{"compound": "AgPbOBr", "space_group": "P4/nmm", "system": "at 4 GPa", "method": "hybrid DFT (HSE06)", "calculated electronic band gap [eV]": 1.56}
{"compound": "CrSi2", "space_group": "Fddd", "system": "+1.12% shear strain between [010] and [100]", "measured": "unstrained CrSi2 (P6222): band gap 0.35 eV", "method": "hybrid DFT (HSE06)", "remark": "doubtful: the k-points may have missed a band edge, or a crossing of bands", "calculated electronic band gap [eV]": 0.85}
{"compound": "MnKF2Cl2", "space_group": "P4/mmm, no. 123", "method": "hybrid DFT (HSE06)", "calculated electronic band gap [eV]": 0.00}
{"compound": "Pt4La2Mg3Ca", "space_group": "C222, no. 21", "method": "hybrid DFT (HSE06)", "calculated electronic band gap [eV]": 0.00}
{"compound": "S", "space_group": "P-1, no. 2", "system": "at p = 1 GPa", "measured": "S (Fddd) at ambient pressure: band gap 2.6 eV (300 K)", "method": "HSE12", "calculated electronic band gap [eV]": 3.41}
{"compound": "Nb5Se3S", "space_group": "Cm", "method": "DFT (PBEsol)", "calculated electronic band gap [eV]": 0.00}
{"compound": "Fe4Ti3Mg", "space_group": "R-3m, no. 166", "method": "DFT (LDA)", "calculated electronic band gap [eV]": 0.00}
{"compound": "Hf4ScGaN2", "space_group": "P-6m2", "method": "hybrid DFT (HSE06)", "calculated electronic band gap [eV]": 0.00}
{"compound": "Mg3Pd4Ga2", "space_group": "P-3m1", "method": "HSE12", "calculated electronic band gap [eV]": 0.00}
{"compound": "InTi2N MAX phase", "measured": "band gap 0 eV (Cr2AlC type, a metal, no gap)", "method": "DFT (r2SCAN)", "calculated electronic band gap [eV]": 0.00}
{"compound": "MoCrP2", "space_group": "P-3m1, no. 164", "method": "HSEsol", "calculated electronic band gap [eV]": 0.00}
{"compound": "V6RuCo", "space_group": "Pm-3", "system": "-1% uniaxial strain along [001]", "method": "DFT (PBEsol)", "calculated electronic band gap [eV]": 0.00}
{"compound": "GaZn2AgS4", "space_group": "C2, no. 5", "method": "hybrid DFT (HSE06)", "calculated electronic band gap [eV]": 2.43}
{"compound": "Ga2Ru3B2", "space_group": "Cmmm, no. 65", "method": "hybrid DFT (HSE06)", "calculated electronic band gap [eV]": 0.00}
{"compound": "Y8Te3", "space_group": "R-3m, no. 166", "system": "in the unit cell of Y8Se3", "method": "DFT (r2SCAN)", "calculated electronic band gap [eV]": 0.00}
{"compound": "GeH3Cl", "space_group": "Cmc21, no. 36", "system": "biaxially strained by -1% in the (001) plane", "method": "HSE06+D3", "calculated electronic band gap [eV]": 6.15}